DFT results

Pt3Tm in Pm-3m, No. 221; r2SCAN; enthalpy of formation -1.17 eV per atom [lab value: formation enthalpy = -364 kJ/mol (give or take 0.022, by direct synthesis calorimetry)]
AsPSiZn in I212121, No. 24; HSE06; theoretical smallest valence-to-conduction band separation at the same k-point 1.89 eV; theoretical band gap with SOC 1.82 eV; D_calc 4.07 g/cm3; ΔE vs. competing phases 8 meV atom⁻¹